Simulation summary

Calculations on scheelite-type yttrium orthovanadate (I4_1/a) with PBEsol (remark: without LO-TO splitting) yield a highest phonon wavenumber at q = 0 (without LO–TO splitting) of 832 cm-1. When it is measured, the highest zone-centre phonon is 829 cm⁻¹ (Raman). Calculations on Sc6CoO12 (R-3) with SevenNet-l3i5 (machine-learned potential) (remark: without LO-TO splitting) yield a highest phonon wavenumber at q = 0 (without LO–TO splitting) of 596 cm-1. With MACE-MPA-0 (machine-learned potential), we obtain for monoclinic CdCu2S3SeSi (Cm) (remark: without LO-TO splitting) a highest phonon wavenumber at q = 0 (without LO–TO splitting) of 449 cm-1. With r2SCAN, we obtain for InAlP2 (P-4m2) (+2% biaxial strain in the (001) plane) (remark: without LO-TO splitting) a highest phonon wavenumber at q = 0 (without LO–TO splitting) of 401 cm-1. With PBEsol, we obtain for α-cobalt (P6_3/mmc) (remark: without LO-TO splitting) a highest phonon wavenumber at q = 0 (without LO–TO splitting) of 266 cm-1. Calculations on rhombohedral aluminum monoxycarbide (R-3m) with PBEsol (remark: without LO-TO splitting) yield a highest phonon wavenumber at q = 0 (without LO–TO splitting) of 759 cm-1. Calculations on hexagonal ordered GaTe0.5S0.5 (P6_3mc) with MACE-MPA-0+D3(BJ) (machine-learned potential) (remark: without LO-TO splitting) yield a highest phonon wavenumber at q = 0 (without LO–TO splitting) of 288 cm-1. Calculations on trigonal Ga3In3N8Sc2 (P3m1) with r2SCAN (remark: without LO-TO splitting) yield a highest phonon wavenumber at q = 0 (without LO–TO splitting) of 707 cm-1. With MACE-MPA-0 (machine-learned potential), we obtain for orthorhombic Ag3CaGa2 (Cmmm) (+2% equibiaxial strain in (001), other strain components zero) (remark: without LO-TO splitting) a highest phonon wavenumber at q = 0 (without LO–TO splitting) of 167 cm-1. Calculations on tetragonal Ba4PbTe5 (I4/mmm) with PET-OMat-S (machine-learned potential) (remark: without LO-TO splitting) yield a highest phonon wavenumber at q = 0 (without LO–TO splitting) of 124 cm-1. With PBEsol, we obtain for orthorhombic K3S2Se2Ta (Fmm2) (using the Rb3TaS2Se2 cell parameters) (remark: without LO-TO splitting) a highest phonon wavenumber at q = 0 (without LO–TO splitting) of 422 cm-1. With SevenNet-0 (machine-learned potential), we obtain for tetragonal Cd4SrY (I-4m2) (remark: without LO-TO splitting) a highest phonon wavenumber at q = 0 (without LO–TO splitting) of 163 cm-1. With r2SCAN, we obtain for SrMg3SnN4 (Cm) (+2.25% biaxial strain in the (001) plane, other dimensions held) (remark: without LO-TO splitting) a highest phonon wavenumber at q = 0 (without LO–TO splitting) of 687 cm-1. With PBEsol, we obtain for AuBO2 (C2/m) (on the lattice of AgBO2) (remark: without LO-TO splitting) a highest phonon wavenumber at q = 0 (without LO–TO splitting) of 1209 cm-1. Calculations on β-silicon nitride with HSE06 (remark: without LO-TO splitting) yield a highest phonon wavenumber at q = 0 (without LO–TO splitting) of 1078 cm-1. Experiment gives it a highest zone-centre phonon of 1047 cm⁻¹ (Raman). Calculations on orthorhombic Cd4HgSe4Te (Imm2) with PET-OMAD-S (machine-learned potential) (remark: without LO-TO splitting) yield a highest phonon wavenumber at q = 0 (without LO–TO splitting) of 184 cm-1. With HSE06+D3(BJ), we obtain for BiSbOS2 (P4/nmm) (remark: without LO-TO splitting) a highest phonon wavenumber at q = 0 (without LO–TO splitting) of 520 cm-1. Calculations on brookite titania (Pbca) (applied [100]–[001] shear of +2.25%) with r2SCAN (remark: without LO-TO splitting) yield a highest phonon wavenumber at q = 0 (without LO–TO splitting) of 861 cm-1. In experiments on unstrained TiO2 (rutile, P42/mnm), the highest zone-centre phonon is 826 cm⁻¹ (B2g, highest Raman-active mode). With HSE06, we obtain for monteponite (cadmium(II) oxide) (uniaxial [001] strain of -1.6%) (remark: without LO-TO splitting) a highest phonon wavenumber at q = 0 (without LO–TO splitting) of 294 cm-1. As measured, unstrained CdO (rocksalt, Fm-3m) has a highest zone-centre phonon of 262 cm⁻¹ (infrared measurements). Calculations on tetragonal CMgScY2 (P4/mmm) with HSE06 (remark: without LO-TO splitting) yield a highest phonon wavenumber at q = 0 (without LO–TO splitting) of 397 cm-1. Calculations on WMoPt2 (P4/mmm) with PBEsol (remark: without LO-TO splitting) yield a highest phonon wavenumber at q = 0 (without LO–TO splitting) of 223 cm-1. Calculations on tetradymite-type Bi2SeTe2 (uniaxial [1-100] strain of -3%) with r²SCAN+D3(BJ) (remark: without LO-TO splitting) yield a highest phonon wavenumber at q = 0 (without LO–TO splitting) of 158 cm-1. Measurements on Bi2SeTe2 (R-3m) find a highest zone-centre phonon of 155 cm⁻¹ (at 10 K, by Raman scattering, on a single crystal). With PBEsol, we obtain for BeZn4S4Se (R3m) (remark: without LO-TO splitting) a highest phonon wavenumber at q = 0 (without LO–TO splitting) of 582 cm-1. With PBEsol, we obtain for rhombohedral MgPb3S5Sn (R3m) (uniaxial [0001] strain of -2.4%) (remark: without LO-TO splitting) a highest phonon wavenumber at q = 0 (without LO–TO splitting) of 272 cm-1.